r²SCAN+D3(BJ) run on Ta2Se (P4/nmm), +3% biaxial strain in the (001) plane finished: calculated band gap = 0.00 eV; vs lab value: unstrained Ta2Se (P4/nmm): band gap = 0 eV (a metal, no gap)